Computed values

Ga4SnSb2Se (I-42m) / HSE06 / net spin moment 0.00 μB per atom
Mo2Te3Se (P3m1) / r2SCAN's bands fitted to HSE06's (with spin-orbit coupling) / HSE06 band gap of the underlying bands, including spin–orbit coupling 0.76 eV
AcSb (Fm-3m) / Boltzmann equation in r2SCAN / off-diagonal share of the lattice thermal conductivity at 300 K from r2SCAN Boltzmann transport 0.00 % / ratio of κL in the most conductive direction to that in the least conductive at 300 K (Boltzmann transport, r²SCAN) 1.00 / worst-direction phonon thermal conductivity kph at 300 K (Boltzmann transport, r2SCAN) 11.63 W m⁻¹ K⁻¹ / r2SCAN Boltzmann-equation mean phonon linewidth relative to frequency at 300 K 0.50 % / isotropic average of the lattice thermal conductivity at 300 K at the r2SCAN level 11.63 W m⁻¹ K⁻¹
Na4Mn5O12 (C2/c) / harmonic phonons in HSE06 (as a correction to r2SCAN's, with PBEsol+U's Born charges) / rms vibrational amplitude of oxygen along a single axis at 298 K with the HSE06 hybrid functional 0.076 Å / phonon band centre ωav of O at the HSE06 level 478 cm⁻¹
Ca2Pt2In (C2/c), (010)-oriented surface / r2SCAN / surface energy per unit area 0.96 J/m²
PtInGe (F-43m), (111)-oriented surface / r2SCAN+rVV10 / surface energy per unit area 1.05 J/m²
CdZnS2 (P-4m2) / HSE06 / calculated energy band gap 2.54 eV
Ba3In2N4 (Pnna) / Boltzmann equation in r2SCAN / off-diagonal share of the lattice thermal conductivity at 300 K from r2SCAN Boltzmann transport 37.34 % / ratio of κL in the most conductive direction to that in the least conductive at 300 K (Boltzmann transport, r²SCAN) 1.58 / smallest principal value of the lattice thermal conductivity tensor at 300 K calculated with the r²SCAN functional 0.91 W m⁻¹ K⁻¹ / r2SCAN Boltzmann-equation mean phonon linewidth relative to frequency at 300 K 4.32 % / directionally averaged lattice thermal conductivity κL at 300 K from the r2SCAN phonon BTE 1.12 W m⁻¹ K⁻¹
ScAlCO (R-3m) / r2SCAN / mean atomic volume 11.6 Å3/atom; vs experimental value: volume 11.55 Å³/atom (293 K, diffraction)
Ca2TeCl2 (P-3m1) / r2SCAN+rVV10 / LTC in the direction of easiest heat flow at 300 K from the phonon Boltzmann equation at the r2SCAN level 2.25 W m⁻¹ K⁻¹
ThTa2O7 (C2/m) / G0W0 from r2SCAN / Nv*K* (electrons, G_0W_0) 3.7 / G0W0 electron effective mass along the lightest direction 0.35 mₑ / assured Fermi surface complexity factor for electrons from G0W0 3.1 / assured DOS mass md* for electrons from G₀W₀ 1.77 mₑ
delta-hafnium(III) nitride / r2SCAN / majority-minus-minority spin polarisation of the current 0.00 % / minimum plasma energy ħω_p over all directions 9.35 eV / maximum plasma frequency over all directions 9.35 eV / electron mean free path–resistivity product λρ_0 6.6 10⁻¹⁶ Ω m² / ρλ along the best axis 6.6 10⁻¹⁶ Ω m² / resistivity times electron mean free path along the axis where the product is largest 6.6 10⁻¹⁶ Ω m²
HfBi (Cmcm), (010)-oriented surface / r2SCAN+rVV10 / surface energy per unit area 0.84 J/m²
Li2AgSn (F-43m) / r2SCAN / bulk modulus B0 52 GPa
MnSc4S7 (Cm) / time-dependent r2SCAN / main peak position of the TDDFT energy-loss function 20.7 eV
CaCu2O4 (I41/a) / HSE06 / BTE-calculated κ_latt in the direction of easiest heat flow at 300 K (DFT-HSE06) 18.65 W m⁻¹ K⁻¹ / HSE06 isotope effect P = κ_pure/κ_nat − 1 on the lattice thermal conductivity at 300 K 1.17 %
Cs2CdGeTe4 (I-42m) / r2SCAN+rVV10 / net spin moment 0.00 μB per atom
C4N6 (Cmce) / HSE06 / formation energy from the elements 0.73 eV atom⁻¹
Gd2Ru3Al (P63/mmc), (0001)-oriented surface / r2SCAN / vacuum work function 2.88 eV
Ca3MoO6 (R-3) / r2SCANh / ion-clamped dielectric constant 3.81 / min. optical phonon freq. (Γ point) 113 cm⁻¹ / ω_max(Γ) with LO–TO splitting 796 cm⁻¹
perovskite CaNbO3 / r2SCAN / rms Fermi velocity 4.89 10⁵ m/s / Drude plasma frequency for E ∥ a 4.23 eV / plasma frequency ωp along b 4.03 eV / plasma frequency ωp along c 3.88 eV
Tl2MgSnTe4 (I-42m) / r2SCAN+rVV10 / density 6.76 g cm⁻³ / E_hull (compound itself excluded from the hull) -12 meV atom⁻¹ / atomization energy per atom 3.01 eV atom⁻¹
CaHfPt (P4/nmm) / r2SCAN+rVV10 / mean atomic volume 24.8 Å3/atom
Zr4CN3 (C2/m) / r2SCAN / density 7.06 g cm⁻³ / E_hull (compound itself excluded from the hull) 1 meV atom⁻¹ / atomization energy per atom 7.34 eV atom⁻¹ / density of states at the Fermi level 0.30 per eV per atom